First-principles data

Task: estimate the PBEsol result for a substitutional Co impurity at the Y site (CoY) in Ga3 N4 Y1 (P-43m, no. 215) (1 out of 4) (remark: doubtful).
Answer: net spin moment of the cell 4 μB and largest spin moment on one atom 2.486 μB

Q: What does MACE-MPA-0+D3(BJ) (machine-learned potential) give for ordered Sn0.75Si0.25S2 (C2/m, no. 12)?
A: The volume is 21.2 Å³/atom.

Q: What does PBEsol give for F4 Fe1 Mg1(0 1 0) (Cmmm, no. 65) (10.3 Å thick)?
A: The work function is 4.47 eV.

Task: estimate the MACE-MPA-0 (machine-learned potential) result for Ag1 Cu1 Ge1 Se3 (Cm, no. 8).
Answer: formation energy -0.23 eV/atom

Q: What does PBE give for δ-Ni2Al3(10-10) (10.5 Å thick)?
A: The surface energy is 2.16 J/m2.

Q: What does PBEsol give for the neutral N vacancy (VN) (site 1 of 2) in β-Nb2N (P-31m, no. 162) (N-rich limit, 27-atom supercell)?
A: The formation energy is 3.87 eV.

Q: What does PBEsol give for Ca1 Si1 Sr1(0 1 0) (Pnma, no. 62) (9.8 Å thick)?
A: The ionization potential is 2.90 eV.

Q: What does PBEsol give for a two-dimensional structure of Nb3 S8 Sn1?
A: The density of states within about 0.4 eV of the Fermi level is 0.465 states/eV per atom.

Task: estimate the PBEsol result for ordered HgS0.5Se0.5(11-20) (P3m1, no. 156) (8.7 Å thick).
Answer: electron affinity 4.80 eV

Measurements on Li (Fm-3m) find a volume of 21.35 Å³/atom (diffraction).
Task: estimate the r²SCAN result for fcc Li.
Answer: volume 21.0 Å³/atom

Task: estimate the HSE06 result for a neutral Se vacancy (site 3 of 3) in W2SSe3 (P3m1) (24-atom cell).
Answer: calculated widest gap near the Fermi level 1.089 eV and calculated gap between filled and empty levels 1.089 eV

Task: estimate the PBE result for a sheet of Ga8Te3SeS4 (remark: doubtful).
Answer: electron affinity 3.95 eV

Q: What does WC give for Cu2 Pt1(0 0 1) (P21/m, no. 11) (12.8 Å thick) (remark: doubtful: it includes the strain energy of another functional's geometry)?
A: The surface energy is 1.52 J/m2.

Q: What does PBE+D3(BJ) give for a two-dimensional structure of S1 Sb2 Te2 (R3m, no. 160) (1-layer-thick film)?
A: The calculated smallest direct gap is 0.890 eV.

Task: estimate the PBEsol result for Cu3 In1 O2(0001) (R-3m, no. 166) (16.2 Å thick).
Answer: mean distance to the nearest neighbour 1.922 Å, distance between the film's outermost nuclei 14.15 Å and shortest distance between two atoms 1.809 Å

In the lab, Ta (Im-3m) shows a mean surface energy of 2.5 J/m² (at the melting point).
Task: estimate the MS2 result for bcc Ta(1 1 0) (21.1 Å thick) (remark: doubtful: it includes the strain energy of another functional's geometry).
Answer: surface energy 2.62 J/m2

Q: What does PET-OMat-S (machine-learned potential) give for IrRhAl2 (P4/mmm)?
A: The formation energy is -1.02 eV/atom.

Q: What does PET-OMat-S+D3(BJ) (machine-learned potential) give for Al1 Ga1 N6 Sc2 Y2 (C2, no. 5) (remark: doubtful: the cell and its end members may not have kept one structure)?
A: The energy of mixing from YScAlN3 and YScGaN3 in the Imm2 structure is -3.099 meV/atom.

Task: estimate the LDA result for a two-dimensional structure of Ga1 S1 (P-6m2, no. 187) (1-layer-thick film).
Answer: electron affinity 3.84 eV

Task: estimate the PET-MAD-S 1.6 (machine-learned potential) result for D03 Ta3W (Fm-3m).
Answer: shear modulus (Hill average) 42.70 GPa, Young's modulus (Hill average) 117.8 GPa, energy of mixing from Ta and W in the Im-3m structure -40.01 meV/atom, Poisson's ratio (Hill average) 0.379, longitudinal speed of sound in a polycrystal 3.558 km/s and transverse speed of sound in a polycrystal 1.571 km/s

Experiment gives ZrGeTe4 (Cmc21) a band gap of 0.5 eV (photoresponse onset).
Q: What does HSE06@PBE give for ZrGeTe4 (Cmc21)?
A: The calculated band gap is 0.61 eV.

Task: estimate the PBE+D3(BJ) result for a substitutional Sb impurity at the Se site (SbSe) (site 2 of 4) in ordered Mo0.5W0.5Se2 (P-3m1, no. 164) (1 out of 24) (remark: doubtful).
Answer: net spin moment of the cell 0.125 μB and largest spin moment on one atom 0.018 μB

Task: estimate the PET-OMat-S (machine-learned potential) result for a neutral Hg vacancy in CdHgSSe (R3m) (28-atom cell, from the pure elements).
Answer: formation energy 2.06 eV

Q: What does HSE06@PBE give for a two-dimensional structure of ordered W0.5Mo0.5O3 (Pmn21, no. 31) (1-layer-thick film) (remark: doubtful)?
A: The ionization potential is 9.31 eV.

Task: estimate the PBE result for a substitutional Ga impurity at the Sn site (GaSn) in Ge1 N4 Si1 Sn1 (Cc, no. 9) (1 out of 4).
Answer: calculated widest gap near the Fermi level 1.728 eV and calculated gap between filled and empty levels 0.000 eV

Q: What does RPBE give for a (0001) film of Ru2Ir (about 13 Å thick ({111} on the underlying cubic axes), with Co for the outermost Ru)?
A: The density of states within about 0.2 eV of the Fermi level is 1.261 states/eV per atom, the spin polarisation near the Fermi level is -34.68 % and the largest spin moment on one atom is 1.804 μB.

Task: estimate the PBEsol result for a neutral Te vacancy (next to 2 Bi and 1 Sb) in a sheet of BiSbTe3 (20-atom cell, from the pure elements).
Answer: formation energy 1.26 eV

Q: What does optB88-vdW give for diamond-cubic Ge(0 0 1) (Fd-3m, no. 227) (H-passivated thin film, t = 5.7 Å)?
A: The ionization potential is 5.27 eV.

Q: What does PBEsol give for the neutral In vacancy (VIn) (site 1 of 2) in In2 Te4 Zn1 (I-4, no. 82) (35 atoms per supercell, pure elements as reference)?
A: The formation energy is 2.83 eV.

When bulk InP (sphalerite, F-43m) is measured, the band gap is 1.35 eV (at Γ).
Q: What does PBEsol+D3(BJ) give for ZB InP(1 1 0) (12.6 Å thick)?
A: The calculated band gap is 0.96 eV.

Task: estimate the PBE result for the (010) surface of BaH2 (Pnma) (6.2 Å film).
Answer: electron affinity 0.99 eV

Task: estimate the PBEsol result for the (10-11) surface of Rb2O (R-3m) (10.9 Å film).
Answer: calculated smallest direct gap 0.455 eV